{"compound": "Ga3PSb2", "space_group": "P3m1", "system": "uniaxial strain ε = +3% along [11-20]", "method": "DFT (PBEsol)", "lattice parameter along the a axis [Å]": 4.170, "unit-cell parameter c [Å]": 10.18, "calculated density [g/cm3]": 5.143, "mean nearest-neighbor separation [Å]": 2.498, "minimum first-shell distance around Sb [Å]": 2.595, "largest Sb–ligand distance in the first coordination shell [Å]": 2.652}
{"compound": "AgIn", "space_group": "P3m1", "system": "uniaxial strain ε = -0.8% along [0001]", "method": "r2SCAN meta-GGA", "lattice parameter along the a axis [Å]": 3.226, "unit-cell parameter c [Å]": 9.364, "calculated density [g/cm3]": 8.764, "mean nearest-neighbor separation [Å]": 2.895, "minimum first-shell distance around In [Å]": 2.949, "largest In–ligand distance in the first coordination shell [Å]": 3.235}
{"compound": "Pt7GeSi", "space_group": "P3m1", "method": "DFT (PBE)", "lattice parameter along the a axis [Å]": 4.366, "unit-cell parameter c [Å]": 8.549, "calculated density [g/cm3]": 17.25, "mean nearest-neighbor separation [Å]": 2.528}
{"compound": "Ag2InSn", "space_group": "P3m1", "system": "(0001)-plane biaxial strain: +0.8%", "method": "DFT (PBEsol)", "lattice parameter along the a axis [Å]": 3.168, "unit-cell parameter c [Å]": 19.50, "calculated density [g/cm3]": 8.804, "mean nearest-neighbor separation [Å]": 2.941, "minimum first-shell distance around Sn [Å]": 2.975, "largest Sn–ligand distance in the first coordination shell [Å]": 3.475}
{"compound": "GeSe", "system": "sheet", "method": "DFT (PBEsol)", "lattice parameter along the a axis [Å]": 3.940, "unit cell dimension b [Å]": 4.053, "mean nearest-neighbor separation [Å]": 2.506, "out-of-plane distance between the outermost atoms [Å]": 2.655}
{"compound": "copper cobalt tin sulphide", "space_group": "Fmm2", "system": "(001)-plane biaxial strain: +2%", "method": "DFT (PBEsol)", "lattice parameter along the a axis [Å]": 7.678, "unit cell dimension b [Å]": 7.710, "unit-cell parameter c [Å]": 10.19, "calculated density [g/cm3]": 4.769, "mean nearest-neighbor separation [Å]": 2.261, "minimum first-shell distance around Cu [Å]": 2.266, "lab value": "unstrained Cu2CoSnS4 (tetragonal, I-42m): density 4.56 g/cm³ (calculated from lattice parameters, X-ray)"}
{"compound": "Pt2Mo-type VNi2", "system": "(010)-plane biaxial strain: +1.5%", "method": "DFT (PBEsol)", "lattice parameter along the a axis [Å]": 2.535, "unit cell dimension b [Å]": 3.448, "unit-cell parameter c [Å]": 7.618, "calculated density [g/cm3]": 8.398, "mean nearest-neighbor separation [Å]": 2.487, "minimum first-shell distance around Ni [Å]": 2.485, "lab value": "VNi2 (Immm): a = 2.559, b = 3.549, c = 7.641 Å (diffraction, on the paper's own axes)"}
{"compound": "CoPtPdMn", "space_group": "Pmmm", "method": "DFT (PBE)", "lattice parameter along the a axis [Å]": 3.750, "unit cell dimension b [Å]": 3.843, "unit-cell parameter c [Å]": 3.861, "calculated density [g/cm3]": 12.39, "mean nearest-neighbor separation [Å]": 2.685, "minimum first-shell distance around Co [Å]": 2.685}
{"compound": "Ti5Ge3", "space_group": "P63/mcm", "system": "+3% uniaxial strain along [0001]", "method": "DFT (PBEsol)", "lattice parameter along the a axis [Å]": 7.466, "unit-cell parameter c [Å]": 5.303, "calculated density [g/cm3]": 5.932, "mean nearest-neighbor separation [Å]": 2.581, "minimum first-shell distance around Ge [Å]": 2.557, "largest Ge–ligand distance in the first coordination shell [Å]": 3.120, "lab value": "unstrained Ti5Ge3 (Mn5Si3 type (D8_8), P63/mcm): a = 7.552, c = 5.234 Å (X-ray diffraction)"}
{"compound": "Hg2SO4", "space_group": "P2/c", "system": "-1% biaxial strain in the (001) plane", "method": "r2SCAN+D3(BJ)", "lattice parameter along the a axis [Å]": 6.272, "unit cell dimension b [Å]": 4.350, "unit-cell parameter c [Å]": 8.476, "calculated density [g/cm3]": 7.150, "mean nearest-neighbor separation [Å]": 1.684, "minimum first-shell distance around O [Å]": 1.456, "lab value": "Hg2SO4 (P2/c): a = 6.28, b = 4.427, c = 8.367 Å (X-ray diffraction, on the paper's own axes)"}
{"compound": "BaSrHgAs2", "space_group": "P3m1", "method": "DFT (PBEsol)", "lattice parameter along the a axis [Å]": 4.604, "unit-cell parameter c [Å]": 8.108, "calculated density [g/cm3]": 6.418, "mean nearest-neighbor separation [Å]": 2.984, "minimum first-shell distance around Sr [Å]": 3.044, "largest Sr–ligand distance in the first coordination shell [Å]": 3.625}
{"compound": "Li2TiWO6", "space_group": "R3", "system": "uniaxial strain ε = -1.5% along [0001]", "method": "DFT (PBE)", "lattice parameter along the a axis [Å]": 5.129, "unit-cell parameter c [Å]": 13.51, "calculated density [g/cm3]": 5.529, "mean nearest-neighbor separation [Å]": 1.892, "minimum first-shell distance around Li [Å]": 2.052, "largest Li–ligand distance in the first coordination shell [Å]": 2.276}
{"compound": "Ge2SSe", "space_group": "Pmn21", "method": "rVV10", "lattice parameter along the a axis [Å]": 3.834, "unit cell dimension b [Å]": 11.02, "unit-cell parameter c [Å]": 4.481, "calculated density [g/cm3]": 4.495, "mean nearest-neighbor separation [Å]": 2.539}
{"compound": "GaAl3N4", "space_group": "Pm", "system": "uniaxial strain ε = -2% along [100]", "method": "DFT (PBE)", "lattice parameter along the a axis [Å]": 4.981, "unit cell dimension b [Å]": 3.163, "unit-cell parameter c [Å]": 5.476, "calculated density [g/cm3]": 3.979, "mean nearest-neighbor separation [Å]": 1.901, "minimum first-shell distance around Al [Å]": 1.885}
{"compound": "CoNi2Si6", "space_group": "P-3m1", "method": "DFT (PBEsol)", "lattice parameter along the a axis [Å]": 3.765, "unit-cell parameter c [Å]": 9.329, "calculated density [g/cm3]": 5.000, "mean nearest-neighbor separation [Å]": 2.292}
{"compound": "ScInN2", "space_group": "P3m1", "system": "(0001)-plane biaxial strain: +1.2%", "method": "DFT (PBE)", "lattice parameter along the a axis [Å]": 3.608, "unit-cell parameter c [Å]": 5.476, "calculated density [g/cm3]": 5.051, "mean nearest-neighbor separation [Å]": 2.138, "minimum first-shell distance around Sc [Å]": 2.113, "largest Sc–ligand distance in the first coordination shell [Å]": 2.141}
{"compound": "rutile iridium(IV) oxide", "system": "uniaxial strain ε = -3% along [110]", "method": "r2SCAN meta-GGA", "lattice parameter along the a axis [Å]": 4.422, "unit-cell parameter c [Å]": 3.192, "calculated density [g/cm3]": 11.94, "mean nearest-neighbor separation [Å]": 1.941, "minimum first-shell distance around Ir [Å]": 1.913, "largest Ir–ligand distance in the first coordination shell [Å]": 2.002, "lab value": "unstrained IrO2 (P42/mnm): density 11.655 g/cm³; unstrained IrO2 (rutile, P42/mnm): a = 4.49, c = 3.14 Å"}
{"compound": "HfNb4C2N3", "space_group": "R3m", "system": "at 8 GPa", "method": "DFT (PBEsol)", "lattice parameter along the a axis [Å]": 3.107, "unit-cell parameter c [Å]": 38.19, "calculated density [g/cm3]": 9.611, "mean nearest-neighbor separation [Å]": 2.184}
{"compound": "Cr2CN", "space_group": "P4/mmm", "method": "DFT (PBE)", "lattice parameter along the a axis [Å]": 2.903, "unit-cell parameter c [Å]": 4.111, "calculated density [g/cm3]": 6.231, "mean nearest-neighbor separation [Å]": 2.053}
{"compound": "WCrP2Cl2", "space_group": "P-6m2", "system": "0.5 GPa", "method": "rev-vdW-DF2", "lattice parameter along the a axis [Å]": 2.956, "unit-cell parameter c [Å]": 12.79, "calculated density [g/cm3]": 6.324, "mean nearest-neighbor separation [Å]": 2.441, "minimum first-shell distance around Cl [Å]": 2.524, "largest Cl–ligand distance in the first coordination shell [Å]": 2.524}
{"compound": "Mn2AuAl", "space_group": "Pmmm", "system": "(001)-plane biaxial strain: +1.5%", "method": "DFT (PBEsol)", "lattice parameter along the a axis [Å]": 2.844, "unit cell dimension b [Å]": 3.759, "unit-cell parameter c [Å]": 5.367, "calculated density [g/cm3]": 9.662, "mean nearest-neighbor separation [Å]": 2.632, "minimum first-shell distance around Au [Å]": 2.684}
{"compound": "Na14MnNiO9", "space_group": "P3", "method": "PBE+U", "lattice parameter along the a axis [Å]": 6.685, "unit-cell parameter c [Å]": 9.429}
{"compound": "In2BSb3", "space_group": "Imm2", "system": "uniaxial strain ε = +2.4% along [001]", "method": "r2SCAN meta-GGA", "lattice parameter along the a axis [Å]": 4.231, "unit cell dimension b [Å]": 12.84, "unit-cell parameter c [Å]": 6.392, "calculated density [g/cm3]": 5.793, "mean nearest-neighbor separation [Å]": 2.493, "minimum first-shell distance around B [Å]": 2.294}
{"compound": "Ti3PtSi4", "space_group": "Pm", "method": "DFT (PBEsol)", "lattice parameter along the a axis [Å]": 4.923, "unit cell dimension b [Å]": 3.716, "unit-cell parameter c [Å]": 6.332, "calculated density [g/cm3]": 6.468, "mean nearest-neighbor separation [Å]": 2.463, "interaxial angle β in the conventional cell [°]": 91.64}
{"compound": "Ga2Al2SbPAs2", "space_group": "Aem2", "system": "(010)-plane biaxial strain: -4.5%", "method": "r2SCAN meta-GGA", "lattice parameter along the a axis [Å]": 7.756, "unit cell dimension b [Å]": 8.375, "unit-cell parameter c [Å]": 10.95, "calculated density [g/cm3]": 4.634, "mean nearest-neighbor separation [Å]": 2.384, "minimum first-shell distance around Ga [Å]": 2.383}
{"compound": "KBiO2", "space_group": "R-3m", "system": "10 GPa", "method": "DFT (PBE)", "lattice parameter along the a axis [Å]": 3.512, "unit-cell parameter c [Å]": 18.05, "calculated density [g/cm3]": 7.236, "mean nearest-neighbor separation [Å]": 2.467, "minimum first-shell distance around O [Å]": 2.404, "largest O–ligand distance in the first coordination shell [Å]": 2.404}
{"compound": "RuNiAl2", "space_group": "P4/mmm", "system": "(001)-plane biaxial strain: -3%", "method": "DFT (PBE)", "lattice parameter along the a axis [Å]": 2.912, "unit-cell parameter c [Å]": 5.874, "calculated density [g/cm3]": 7.127, "mean nearest-neighbor separation [Å]": 2.524, "minimum first-shell distance around Al [Å]": 2.519, "largest Al–ligand distance in the first coordination shell [Å]": 2.970}
{"compound": "GaAl2BAs4", "space_group": "Cm", "method": "DFT (PBE)", "lattice parameter along the a axis [Å]": 27.12, "unit cell dimension b [Å]": 3.803, "unit-cell parameter c [Å]": 6.721, "calculated density [g/cm3]": 4.165, "mean nearest-neighbor separation [Å]": 2.317, "interaxial angle β in the conventional cell [°]": 92.77}
{"compound": "NbWO5", "space_group": "Amm2", "system": "(001)-plane biaxial strain: -2.4%", "method": "DFT (PBEsol)", "lattice parameter along the a axis [Å]": 3.734, "unit cell dimension b [Å]": 3.716, "unit-cell parameter c [Å]": 13.21, "calculated density [g/cm3]": 6.467, "mean nearest-neighbor separation [Å]": 1.890, "minimum first-shell distance around Nb [Å]": 1.867}
{"compound": "ZrPCl", "space_group": "P3m1", "system": "(0001)-plane biaxial strain: +2.4%", "method": "PBE+D3(BJ)", "lattice parameter along the a axis [Å]": 3.744, "unit-cell parameter c [Å]": 5.834, "calculated density [g/cm3]": 3.697, "mean nearest-neighbor separation [Å]": 2.589, "minimum first-shell distance around Cl [Å]": 2.733, "largest Cl–ligand distance in the first coordination shell [Å]": 2.733}
{"compound": "Hf4ZrSe10", "space_group": "P-3m1", "system": "-2.4% biaxial strain in the (0001) plane", "method": "r2SCAN+D3(BJ)", "lattice parameter along the a axis [Å]": 3.662, "unit-cell parameter c [Å]": 31.28, "calculated density [g/cm3]": 7.291, "mean nearest-neighbor separation [Å]": 2.649, "minimum first-shell distance around Se [Å]": 2.645, "largest Se–ligand distance in the first coordination shell [Å]": 2.664}
{"compound": "PtCo9Al2", "space_group": "P-3m1", "system": "2.5 GPa", "method": "DFT (PBEsol)", "lattice parameter along the a axis [Å]": 3.964, "unit-cell parameter c [Å]": 9.802, "calculated density [g/cm3]": 9.706, "mean nearest-neighbor separation [Å]": 2.369, "average of the 14 shortest interatomic distances from the Pt site [Å]": 2.609}